First-principles data

## monoclinic Na3Pb2(110) [C2/m], 5.1 Å film
PBE results
remark: doubtful: it includes the strain energy of another functional's geometry
surface energy: 0.29 J/m²

## rhombohedral CoNiGe2Si2(11-20) [R-3m], 7.7 Å film
PBEsol results
surface energy: 1.43 J/m²

## karrooite (MgTi2O5) [Cmcm], (001) surface, 14.8 Å film
LDA results
electron affinity: 4.13 eV

## In3AlO6 [R3], Cd substituting for In (site 3 of 3), 1 in 12
r2SCAN results
net spin moment of the cell: 0.999 μB
largest spin moment on one atom: 0.107 μB

## hexagonal WSeTe [P-6m2], Bi_W (next to 6 Te), under -0.5% of biaxial strain in the (0001) plane, 1 in 8
rVV10 results
remark: doubtful: it includes the strain energy of another functional's geometry
substitution energy: 1.90 eV

## orthorhombic TaW2MoSe8 [Pmm2]
PBE results
remark: doubtful
density of states within about 0.4 eV of the Fermi level: 0.256 states/eV per atom

## hafnium(IV) selenide (HfSe2), nanosheet
HSE06 results
electron affinity: 4.78 eV

## orthorhombic PtNiGeSi(100) [Pmn21], 5.3 Å film
PBEsol results
density of states within about 0.2 eV of the Fermi level: 0.450 states/eV per atom

## laurionite-type HPbOBr(100), 10.9 Å film
r2SCAN results
calculated band gap: 3.27 eV

## rubidium bromide (RbBr), film, in (001) orientation,, about 10 Å thick
rSCAN results
electron affinity: 1.23 eV

## orthorhombic plumbous fluoride (PbF2) [Immm], Ga_Pb, under +1.6% of biaxial strain in the (110) plane, 1 in 8
HSE06@PBE results
calculated widest gap near the Fermi level: 2.579 eV
calculated gap between filled and empty levels: 1.709 eV
largest spin moment on one atom: 0.347 μB
experiment: undoped PbF2 (CaF2 type, Fm-3m): band gap 5.0 eV (approximate)

## tetragonal tungstia [P4/ncc], Nb_W, 1 in 8
PBEsol results
calculated widest gap near the Fermi level: 0.458 eV
calculated gap between filled and empty levels: 0.000 eV
experiment: undoped WO3 (P21/c): band gap 2.7 eV (indirect)

## rhombohedral Ga2CS [R3m]
PET-MAD-S 1.6 (machine-learned potential) results
bulk modulus: 94 GPa

## monoclinic ordered BiSbSe1.5S1.5 [Cm]
PBE0@PBE results
calculated smallest direct gap: 0.644 eV

## trigonal Ti3Cr3Al2C4 [P3m1], Nb_Ti (site 3 of 3), 16.7% Nb
PBE results
lattice constant a: 3.011 Å
lattice constant c: 17.87 Å
mean distance from the doped site to its 6 nearest neighbours: 2.228 Å
change in volume per atom: 1.011 %

## hexagonal indium(II) telluride (InTe) [P-6m2], nanosheet, 1 layer
LDA results
electron affinity: 3.81 eV

## orthorhombic ordered Sn0.5Ge0.5S [Pmc21], nanosheet, 2 layers
LDA results
remark: doubtful
ionization potential: 5.21 eV

## orthorhombic Hg2SiO4 [Fddd], V_Hg⁰, 28-atom cell
r2SCAN results
net spin moment of the cell: 2 μB
largest spin moment on one atom: 0.363 μB

## ReRu3 [P63/mmc], (0001) surface, 8.6 Å film
SevenNet-0 (machine-learned potential) results
surface energy: 2.56 J/m²

## orthorhombic PtPdSi2 [Pmn21], Co_Pd, 12.5% Co
PBEsol results
density of states within about 0.4 eV of the Fermi level: 0.258 states/eV per atom

## SrHfO3 [Imma], K substituting for Sr, 1 in 6
PBE results
lattice constant a: 5.841 Å
lattice constant b: 8.218 Å
lattice constant c: 5.839 Å
mean distance from the doped site to its 5 nearest neighbours: 2.853 Å
change in volume per atom: 0.813 %

## monoclinic KO3Cl(010), 5.6 Å film
HSE06@PBE results
calculated band gap: 6.96 eV
experiment: bulk KO3Cl (P21/m): band gap 8.0 eV (reflection and photoemission yield spectra)

## SnSi2CGe2 [P3m1]
PET-MAD-S 1.6 (machine-learned potential) results
remark: without LO-TO splitting
highest zone-center phonon frequency: 742 cm⁻¹

## trigonal ordered In0.5Al0.5N(11-20) [P3m1], 9.9 Å film
PBE results
remark: doubtful: it includes the strain energy of another functional's geometry
surface energy: 1.26 J/m²

## monoclinic ordered Sc0.5Al0.5N [Cm]
PBEsol results
hole mass (harmonic mean over directions): 0.483 m_e

## trigonal GeSiCSn(11-20) [P3m1], 3.7 Å film
PET-OMat-S (machine-learned potential) results
surface energy: 0.72 J/m²

## tetragonal PtPd2NiSi2 [P-4m2]
PBEsol results
lattice constant a: 3.968 Å
lattice constant c: 5.505 Å

## trigonal TaWAl10 [P312]
PW91 results
remark: doubtful
density of states within about 0.4 eV of the Fermi level: 0.283 states/eV per atom

## tetragonal disodium tetrasulfide (NaS2) [I-42d], As_S (4-fold site), 1 in 16
PBE results
net spin moment of the cell: 1 μB
largest spin moment on one atom: 0.251 μB

## delafossite CuRhO2(11-20) [R-3m], 9.2 Å film
PBE+rVV10L results
electron affinity: 4.56 eV

## monoclinic HfSSe [C2/m], nanosheet, 1 layer
LDA results
mean electron effective mass: 0.33 electron masses

## TiH2, (110) film, about 8 Å thick
WC results
density of states within about 0.2 eV of the Fermi level: 0.509 states/eV per atom